First-principles data

According to DFT (r2SCAN), SrZnCdF6 (strontium zinc cadmium fluoride) (P312, no. 149) (remark: without LO-TO splitting) has an ω_max(Γ) of 431 cm⁻¹.

According to DFT (PBEsol), BrClNa2 (Cmmm, no. 65) (remark: doubtful: the cell and its end members may not have kept one structure) has a mixing enthalpy with respect to P42/mnm NaBr and P42/mnm NaCl of 1.193 meV atom⁻¹.

According to DFT (PBEsol), Sc2InGa3N6 (P-3m1) has a lowest Γ-point phonon frequency excluding acoustic modes (imaginary reported as negative) of 70.86 cm⁻¹, a mean clamped-ion dielectric constant of 9.207, a mean phonon thermal conductivity κph at a temperature of 300 K of 6.205 W/m·K, a κL (⊥ c, 300 K) of 6.769 W/m·K, a κL along the c axis at room temperature of 5.079 W/m·K and an average lattice thermal conductivity of the isotopically pure crystal at room temperature of 6.226 W/m·K.

At the PET-MAD-S 1.6 (machine-learned potential) level, Ge4S4SeSn2Te (Cm, no. 8) (-1.5% (001) biaxial strain, out-of-plane dimension fixed) (remark: doubtful: it relaxed to a cell whose proportions differ from the given one's by over 8%) shows a strain energy of 3.041 meV atom⁻¹ and an average in-plane stress (tensile positive) of -1.317 GPa.

At the DFT (r2SCAN) level, Pd2Co3 (I4/mmm) shows a D(E) averaged from about 0.4 eV below to about 0.4 eV above EF of 0.854 states/eV per atom, a degree of spin polarisation around EF of -66.00 %, a highest phonon frequency at q = 0 for the cell used in the calculation of 265.9 cm⁻¹ and a maximum local spin moment of 2.128 μ_B.

According to rVV10, 1T-PdSe2 has a lowest Γ-point phonon frequency excluding acoustic modes (imaginary reported as negative) of 103.5 cm⁻¹.

According to DFT-LDA, CdPb3SSe3 (Imm2, no. 44) (biaxial ε∥ = -1%, (001) plane) has a calculated minimum direct energy gap of 1.000 eV.

At the DFT (PBEsol) level, KLiHgTe2 (potassium lithium mercury telluride) (I-4m2, no. 119) shows an elastic stiffness constant C13 of 12.31 GPa, an elastic stiffness constant C33 of 38.16 GPa, an elastic stiffness constant C44 of 4.07 GPa, a Poisson's ratio (Voigt–Reuss–Hill average) of 0.334, a longitudinal sound speed in the polycrystalline material of 2.433 km/s and a transverse wave speed cT in a polycrystalline solid of 1.215 km/s.

At the rSCAN level, Sc2SiGe (Pm) (remark: doubtful: it includes the strain energy of another functional's geometry) shows a mixing enthalpy with respect to Cmcm ScSi and Cmcm ScGe of 10.20 meV atom⁻¹.

According to DFT (r2SCAN), the Zr-Au-Zn compound Zr2AuZn (Cmmm, no. 65) has a D(E) averaged from about 0.2 eV below to about 0.2 eV above EF of 0.801 states/eV per atom, a ⟨vF⟩ of 4.977 10⁵ m/s, an isotropically averaged Drude plasma energy of 5.880 eV and an orientationally averaged ρλ figure of merit of 8.664 10⁻¹⁶ Ω m².

At the DFT (PBEsol) level, S6Si2Ti (P-31m, no. 162) shows an elastic stiffness constant C33 of 149.4 GPa, an elastic stiffness constant C44 of 73.09 GPa, a Poisson's ratio (Voigt–Reuss–Hill average) of 0.259, a longitudinal sound speed in the polycrystalline material of 7.698 km/s, a transverse wave speed cT in a polycrystalline solid of 4.392 km/s and a Debye temperature (elastic) of 566.2 K.

At the DFT (PBEsol) level, CdHg2Zn2S5 (Imm2) shows a B0 of 67 GPa.

According to DFT (r2SCAN), the Zr-Ir-Zn compound ZrIr2Zn (P4/mmm, no. 123) (+1.5% (110) biaxial strain, out-of-plane dimension fixed) has a lowest Γ-point phonon frequency excluding acoustic modes (imaginary reported as negative) of 111.0 cm⁻¹.

According to DFT (PBEsol), L12 Ir3Nb (biaxial ε∥ = +1.5%, (001) plane) has a lowest Γ-point phonon frequency excluding acoustic modes (imaginary reported as negative) of 127.4 cm⁻¹.

According to DFT (PBEsol), BaLa2ZnTe5 (barium lanthanum zinc telluride) (I4/mcm, no. 140) has a formation energy from the elements of -1.35 eV atom⁻¹.

At the PET-MAD-S 1.6 (machine-learned potential) level, Al4AsGaSb4 (R3m, no. 160) (+3% (0001) biaxial strain, out-of-plane dimension fixed) (remark: without LO-TO splitting) shows an ω_max(Γ) of 344 cm⁻¹.

At the r²SCAN+D3(BJ) level, ScBrI2 (P21/m) shows a directionally averaged hole effective mass (harmonic mean) of 0.531 m₀.

At the HSEsol level, the Zr-Ag-Pd-Al compound Zr3Ag2PdAl3 (P-62m, no. 189) shows a D(E) averaged from about 0.2 eV below to about 0.2 eV above EF of 0.330 states/eV per atom.

According to DFT (PBEsol), Cs2Li2SSe (P4mm, no. 99) has a B0 of 22 GPa.

According to hybrid DFT (HSE06), Mg3GaC (magnesium gallium carbide) (Pm-3m, no. 221) has a calculated band gap of 0.00 eV.

At the DFT-LDA level, AgGaP2S6 (C2, no. 5) shows an electron band mass of 0.30 m₀.

According to PET-MAD-S 1.6 (machine-learned potential), Rb2LiIrCl6 (rubidium lithium iridium chloride) (I4/m, no. 87) (remark: doubtful; without LO-TO splitting) has an ω_max(Γ) of 340 cm⁻¹.

At the PET-OMat-S+D3(BJ) (machine-learned potential) level, HfSn4S3Se7 (P3m1) shows an elastic stiffness constant C44 of 10.00 GPa and a Poisson's ratio (Voigt–Reuss–Hill average) of 0.257.

At the PET-OMAD-S (machine-learned potential) level, Mo2Pd5Ir (Amm2) shows a transverse wave speed cT in a polycrystalline solid of 2.627 km/s and a Debye temperature (elastic) of 359.8 K.

According to PET-OMat-S (machine-learned potential), the Ba-Pt-Cd compound BaPt4Cd (F-43m, no. 216) has a volume of 20.1 Å³ per atom.

According to HISS, LiIrS2 (P-3m1) has a calculated band gap of 2.75 eV.

According to vdW-DF2, Cd3Mg2SSe4 (R3m, no. 160) (biaxial ε∥ = +1.5%, (0001) plane) has a volume of 30.1 Å³ per atom.

At the SOGGA11-X level, the Os-Sn compound OsSn (P213, no. 198) (remark: doubtful) shows a calculated minimum direct energy gap of 2.199 eV.

Experiment gives NbPd3 (I4/mmm) a volume of 15.01 Å³/atom (diffraction). At the rev-vdW-DF2 level, D022 NbPd3 shows a volume of 15.4 Å³ per atom.

According to HSE12, Na2ZrF6 (sodium zirconium fluoride) (P-31m, no. 162) has a calculated band gap of 10.00 eV.

According to WC, the Sr-Pd-Pt compound Sr2PdPt (R3m, no. 160) (remark: without LO-TO splitting) has an ω_max(Γ) of 209 cm⁻¹.

According to DFT (PBEsol), the Zr-Co-Pt-Zn compound ZrCoPtZn (F-43m, no. 216) (constrained to the ZrCoNiZn lattice) has a D(E) averaged from about 0.2 eV below to about 0.2 eV above EF of 0.542 states/eV per atom, a ⟨vF⟩ of 3.705 10⁵ m/s, a degree of spin polarisation around EF of 9.03 % and a maximum local spin moment of 0.720 μ_B.